rhombohedral Pt$_{2}$GaSi$_{3}$ (R3m)
functional: r²SCAN
bulk modulus B: 162 GPa

rhombohedral RaB$_{2}$O$_{4}$ (R$\bar{3}$)
functional: r²SCAN+rVV10
bulk modulus B: 44 GPa

AgMg3GaTe5 (C2221)
functional: r²SCAN+rVV10
bulk modulus B: 42 GPa

cubic Li$_{15}$Au$_{4}$ (I$\bar{4}$3d)
functional: r²SCAN
bulk modulus B: 30 GPa

tetragonal Th$_{4}$Co$_{5}$AlSi$_{14}$ (I4)
functional: r²SCAN
bulk modulus B: 131 GPa

tetragonal Ta$_{2}$Co$_{2}$AlGe (P$\bar{4}$m2)
functional: r²SCAN
bulk modulus B: 185 GPa

cubic AgTeS (P2$_{1}$3)
functional: r²SCAN+rVV10
bulk modulus B: 58 GPa

NaY11Zr3TcO24 (P1)
functional: r²SCAN
bulk modulus B: 131 GPa

tetragonal Ba$_{3}$PtO$_{4}$ (I4/mmm)
functional: r²SCAN
bulk modulus B: 92 GPa

monoclinic Cs$_{2}$RbBi$_{2}$Ta$_{3}$O$_{12}$ (Cm)
functional: r²SCAN+rVV10
bulk modulus B: 93 GPa

CrB (Cmcm)
functional: r²SCAN
bulk modulus B: 284 GPa
expt.: bulk modulus = 269 GPa (powder, X-ray diffraction under hydrostatic compression)

triclinic NaLi$_{4}$Mg$_{4}$Zn$_{5}$BeAl$_{5}$Te$_{20}$ (P1)
functional: r²SCAN
bulk modulus B: 37 GPa